{"formula": "Pb2TiSnO6", "sg": "P4/mmm", "xc": "GGA-PBEsol", "remark": "doubtful", "electron effective mass [mₑ]": 0.71}
{"formula": "OsIrTe₄", "sg": "P2/m", "xc": "rVV10", "volume per atom [Å^3/atom]": 26.1}
{"formula": "Mg₂ZnS₃", "sg": "P3m1", "xc": "MACE-MPA-0 (machine-learned potential)", "C44 [GPa]": 18.17, "Poisson's ratio (Voigt–Reuss–Hill average)": 0.334, "speed of sound (longitudinal, polycrystalline) [km/s]": 5.837, "shear sound speed (polycrystalline) [km/s]": 2.915, "Debye temperature from elastic constants [K]": 346.4}
{"formula": "CoNiSnSi", "sg": "P4mm", "case": "(001) in-plane biaxial strain of -0.5%", "xc": "r²SCAN", "calculated bandgap [eV]": 0.00}
{"formula": "CsCl-type RuAl", "xc": "GGA-PBEsol", "volume per atom [Å^3/atom]": 13.2, "experimental value": "volume 13.39 Å³/atom (diffraction)"}
{"formula": "ZrBr2", "case": "sheet", "xc": "r²SCAN", "formation energy [eV atom⁻¹]": -1.62}
{"formula": "CuO", "sg": "P42/mmc", "case": "at 6 GPa", "xc": "PBE+D3(BJ)", "electronic DOS in a window of about ±0.2 eV centered on the Fermi energy [states/eV per atom]": 0.553, "⟨vF⟩ [10⁵ m/s]": 3.005}
{"formula": "BaClI", "sg": "F4̄3m", "xc": "MACE-MPA-0 (machine-learned potential)", "volume per atom [Å^3/atom]": 41.4}
{"formula": "Cs₂HgSe", "sg": "Fm3̄m", "xc": "GW (G0W0@LDA)", "calculated Eg^dir [eV]": 2.799}
{"formula": "Cs2InScH6", "sg": "Fm-3m", "xc": "r²SCAN", "calculated Eg^dir [eV]": 1.414}
{"formula": "MoNi₂Al", "sg": "Fm3̄m", "xc": "PET-OMat-S (machine-learned potential)", "Hill shear modulus [GPa]": 28.79, "polycrystalline Young's modulus (Hill) [GPa]": 82.25, "C11 [GPa]": 194.3, "C12 [GPa]": 190.0, "C44 [GPa]": 85.93, "Poisson's ratio (Voigt–Reuss–Hill average)": 0.428}
{"formula": "SrAl₄", "sg": "I4/mmm", "case": "+3% [001] uniaxial strain", "xc": "revPBE+D3(BJ)", "volume per atom [Å^3/atom]": 21.3}
{"formula": "tetragonal SrC2", "sg": "I4/mmm", "xc": "PET-OMAD-S (machine-learned potential)", "lowest Γ-point phonon frequency excluding acoustic modes (imaginary reported as negative) [cm-1]": 186.6}
{"formula": "CuSn₄", "sg": "Ccce", "xc": "PET-MAD-S 1.6 (machine-learned potential)", "remark": "doubtful; without LO-TO splitting", "top zone-centre optical mode [cm-1]": 176}
{"formula": "SiTiN₂", "sg": "R3̄m", "xc": "SevenNet-l3i5 (machine-learned potential)", "volume per atom [Å^3/atom]": 8.2}
{"formula": "PbSb2O6-type SrSb₂O₆", "case": "uniaxial strain ∥ [0001]: -3%, transverse dimensions constant", "xc": "GGA-PBEsol", "hole conductivity effective mass (directional harmonic mean) [mₑ]": 3.342, "energy relative to the unstrained structure [meV atom⁻¹]": 4.866, "uniaxial stress σ (positive in tension) [GPa]": -3.254}